C9H10N4O2 [P-1] was studied in r²SCAN+rVV10, where its second-order elastic constant C45 equals 3.4 GPa, its second-order elastic constant C46 equals -0.9 GPa and its second-order elastic constant C56 equals -2.6 GPa.

Within r²SCAN+rVV10, C11H11NO5Zn [P-1] is found to have a second-order elastic constant C24 of 2.6 GPa, a second-order elastic constant C25 of -0.7 GPa, a second-order elastic constant C26 of 24.0 GPa, a second-order elastic constant C34 of -2.3 GPa, a second-order elastic constant C35 of 9.4 GPa and a second-order elastic constant C36 of -2.5 GPa.

Within r2SCAN, TaNbSn [I4mm] is found to have a second-order elastic constant C11 of 254 GPa, a second-order elastic constant C12 of 134 GPa, a second-order elastic constant C13 of 112 GPa, a second-order elastic constant C33 of 308 GPa, a second-order elastic constant C44 of 94.7 GPa and a second-order elastic constant C66 of 110 GPa.

Nb5C2 [C2/c] was studied in r2SCAN, where its second-order elastic constant C44 equals 86.3 GPa, its second-order elastic constant C55 equals 97.4 GPa, its second-order elastic constant C66 equals 51.2 GPa, its second-order elastic constant C15 equals 16.1 GPa, its second-order elastic constant C25 equals 1.6 GPa and its second-order elastic constant C35 equals -8.1 GPa.

Within r2SCAN, Na(H3PO4)(H2PO4) [P21/c] is found to have a second-order elastic constant C11 of 36.0 GPa, a second-order elastic constant C12 of 19.3 GPa, a second-order elastic constant C13 of 22.8 GPa, a second-order elastic constant C22 of 55.2 GPa, a second-order elastic constant C23 of 27.5 GPa and a second-order elastic constant C33 of 46.5 GPa.

Within r2SCAN, LiCN [Pnma] is found to have a second-order elastic constant C11 of 19.0 GPa, a second-order elastic constant C12 of 6.0 GPa, a second-order elastic constant C13 of 8.8 GPa, a second-order elastic constant C22 of 23.6 GPa, a second-order elastic constant C23 of 6.1 GPa and a second-order elastic constant C33 of 6.5 GPa.

Within r²SCAN+U+rVV10, Cs4FeO3 [P-1] is found to have a second-order elastic constant C44 of 7.3 GPa, a second-order elastic constant C55 of 10.2 GPa, a second-order elastic constant C66 of 11.6 GPa, a second-order elastic constant C14 of 1.8 GPa, a second-order elastic constant C15 of 4.8 GPa and a second-order elastic constant C16 of -3.6 GPa.

Within r2SCAN, Cr3FeB2 [Fmm2] is found to have a second-order elastic constant C11 of 422 GPa, a second-order elastic constant C12 of 128 GPa, a second-order elastic constant C13 of 160 GPa, a second-order elastic constant C22 of 503 GPa, a second-order elastic constant C23 of 101 GPa and a second-order elastic constant C33 of 547 GPa.

Within r2SCAN, SrRhAs2 [Cmcm] is found to have a second-order elastic constant C44 of 16.9 GPa, a second-order elastic constant C55 of 24.1 GPa and a second-order elastic constant C66 of 40.9 GPa.

YS2 [C2/m] was studied in r2SCAN, where its second-order elastic constant C44 equals 37.2 GPa, its second-order elastic constant C55 equals 48.3 GPa, its second-order elastic constant C66 equals 30.6 GPa, its second-order elastic constant C15 equals -14.8 GPa, its second-order elastic constant C25 equals 0.9 GPa and its second-order elastic constant C35 equals -0.9 GPa.

When YNi2B2C (I4/mmm) is measured, the C11 is 294 GPa (300 K, ultrasound), the C12 is 145 GPa (300 K, time of flight), the C13 is 125 GPa (single crystal, 300 K, resonant ultrasound spectroscopy), the C33 is 261 GPa (300 K, ultrasound), the C44 is 64.3 GPa (77 K, ultrasonic phase method) and the C66 is 143 GPa (300 K, time of flight). YNi2B2C [I4/mmm] was studied in r2SCAN, where its second-order elastic constant C11 equals 301 GPa, its second-order elastic constant C12 equals 146 GPa, its second-order elastic constant C13 equals 144 GPa, its second-order elastic constant C33 equals 283 GPa, its second-order elastic constant C44 equals 67.4 GPa and its second-order elastic constant C66 equals 138 GPa.

ScCuAgZn [F-43m] was studied in r2SCAN, where its second-order elastic constant C11 equals 121 GPa, its second-order elastic constant C12 equals 95.7 GPa and its second-order elastic constant C44 equals 34.3 GPa.

Nb(PF6)F4 [P-1] was studied in r²SCAN+rVV10, where its second-order elastic constant C45 equals 0.1 GPa, its second-order elastic constant C46 equals -0.3 GPa and its second-order elastic constant C56 equals -2.2 GPa.

C15H13N3O2 [P-1] was studied in r²SCAN+rVV10, where its second-order elastic constant C44 equals 7.2 GPa, its second-order elastic constant C55 equals 4.8 GPa, its second-order elastic constant C66 equals 3.5 GPa, its second-order elastic constant C14 equals -0.6 GPa, its second-order elastic constant C15 equals -0.7 GPa and its second-order elastic constant C16 equals -0.6 GPa.

Within r2SCAN, Rb2CuRhCl6 [Fm-3m] is found to have a second-order elastic constant C11 of 56.7 GPa, a second-order elastic constant C12 of 38.0 GPa and a second-order elastic constant C44 of 22.7 GPa.

Zn2Te2O7 [P1] was studied in r2SCAN, where its second-order elastic constant C11 equals 119 GPa, its second-order elastic constant C12 equals 46.2 GPa, its second-order elastic constant C13 equals 53.8 GPa, its second-order elastic constant C22 equals 101 GPa, its second-order elastic constant C23 equals 43.2 GPa and its second-order elastic constant C33 equals 138 GPa.

Ba12Pt5Ag [C2/m] was studied in r²SCAN+rVV10, where its second-order elastic constant C44 equals 3.6 GPa, its second-order elastic constant C55 equals 3.8 GPa, its second-order elastic constant C66 equals 10.3 GPa, its second-order elastic constant C15 equals 1.8 GPa, its second-order elastic constant C25 equals -1.8 GPa and its second-order elastic constant C35 equals 0.0 GPa.

K2C4O2S2·2H2O [P21/c] was studied in r²SCAN+rVV10, where its second-order elastic constant C46 equals 3.2 GPa.

Sc2Se2S [C2/m] was studied in r2SCAN, where its second-order elastic constant C44 equals 24.6 GPa, its second-order elastic constant C55 equals 33.3 GPa, its second-order elastic constant C66 equals 33.8 GPa, its second-order elastic constant C15 equals 9.8 GPa, its second-order elastic constant C25 equals 1.0 GPa and its second-order elastic constant C35 equals 16.4 GPa.

Mg2RhAl3 [R-3m] was studied in r2SCAN, where its second-order elastic constant C11 equals 179 GPa, its second-order elastic constant C12 equals 52.9 GPa, its second-order elastic constant C13 equals 54.5 GPa, its second-order elastic constant C33 equals 235 GPa, its second-order elastic constant C44 equals 72.9 GPa and its second-order elastic constant C14 equals 17.4 GPa.

AgBiP2S6 [P-1] was studied in r²SCAN+rVV10, where its second-order elastic constant C45 equals 0.4 GPa, its second-order elastic constant C46 equals -2.2 GPa and its second-order elastic constant C56 equals 7.5 GPa.

Zr2SnSb3 [P-4m2] was studied in r2SCAN, where its second-order elastic constant C11 equals 151 GPa, its second-order elastic constant C12 equals 77.5 GPa, its second-order elastic constant C13 equals 44.4 GPa, its second-order elastic constant C33 equals 187 GPa, its second-order elastic constant C44 equals 25.2 GPa and its second-order elastic constant C66 equals 88.4 GPa.

Ca6As3P [P21/c] was studied in r²SCAN+rVV10, where its second-order elastic constant C11 equals 73.5 GPa, its second-order elastic constant C12 equals 32.7 GPa, its second-order elastic constant C13 equals 26.1 GPa, its second-order elastic constant C22 equals 96.1 GPa, its second-order elastic constant C23 equals 30.5 GPa and its second-order elastic constant C33 equals 52.2 GPa.

Within r2SCAN, Sc4Bi2AsP [P2/m] is found to have a second-order elastic constant C46 of 14.7 GPa.

SrIn2Bi [P4/mmm] was studied in r²SCAN+rVV10, where its second-order elastic constant C11 equals 60.5 GPa, its second-order elastic constant C12 equals 34.3 GPa, its second-order elastic constant C13 equals 26.0 GPa, its second-order elastic constant C33 equals 53.9 GPa, its second-order elastic constant C44 equals 21.2 GPa and its second-order elastic constant C66 equals 19.1 GPa.

Within r2SCAN, CrFeP2 [Pmc21] is found to have a second-order elastic constant C11 of 235 GPa, a second-order elastic constant C12 of 78.2 GPa, a second-order elastic constant C13 of 60.7 GPa, a second-order elastic constant C22 of 339 GPa, a second-order elastic constant C23 of 84.6 GPa and a second-order elastic constant C33 of 336 GPa.

Within r2SCAN, Rh2Pt8Zn [C2/m] is found to have a second-order elastic constant C11 of 360 GPa, a second-order elastic constant C12 of 210 GPa, a second-order elastic constant C13 of 168 GPa, a second-order elastic constant C22 of 346 GPa, a second-order elastic constant C23 of 209 GPa and a second-order elastic constant C33 of 366 GPa.

Within r2SCAN, Ni2CuAl4 [R-3m] is found to have a second-order elastic constant C11 of 252 GPa, a second-order elastic constant C12 of 109 GPa, a second-order elastic constant C13 of 72.7 GPa, a second-order elastic constant C33 of 253 GPa, a second-order elastic constant C44 of 60.7 GPa and a second-order elastic constant C14 of -26.4 GPa.

Within r2SCAN, YNiB4 [I4/mmm] is found to have a second-order elastic constant C11 of 402 GPa, a second-order elastic constant C12 of 110 GPa, a second-order elastic constant C13 of 61.5 GPa, a second-order elastic constant C33 of 497 GPa, a second-order elastic constant C44 of 125 GPa and a second-order elastic constant C66 of 145 GPa.

Within r²SCAN+rVV10, Cd(C4H3N2Cl)2(SCN)2 [P-1] is found to have a second-order elastic constant C45 of -1.0 GPa, a second-order elastic constant C46 of -1.8 GPa and a second-order elastic constant C56 of -0.3 GPa.

Within r2SCAN, SrZn4 [Cmcm] is found to have a second-order elastic constant C11 of 77.8 GPa, a second-order elastic constant C12 of 47.7 GPa, a second-order elastic constant C13 of 43.3 GPa, a second-order elastic constant C22 of 75.6 GPa, a second-order elastic constant C23 of 45.7 GPa and a second-order elastic constant C33 of 73.1 GPa.

Y3Pd2Al [P4/mmm] was studied in r2SCAN, where its second-order elastic constant C11 equals 126 GPa, its second-order elastic constant C12 equals 57.3 GPa, its second-order elastic constant C13 equals 67.9 GPa, its second-order elastic constant C33 equals 103 GPa, its second-order elastic constant C44 equals 36.1 GPa and its second-order elastic constant C66 equals 43.4 GPa.